How well do first-principles methods describe Pd5ZnSe (P4/mmm)?

Lattice constant c. Calculations give 6.912 Å with PBEsol and 7 Å with r²SCAN. Measurements give 6.913 Å (single crystal, 100 K, single-crystal synchrotron X-ray diffraction).

Lattice constant a. Calculations give 3.955 Å with r²SCAN and 3.928 Å with PBEsol. Experiment gives 3.936 Å (single crystal, 100 K, single-crystal synchrotron X-ray diffraction).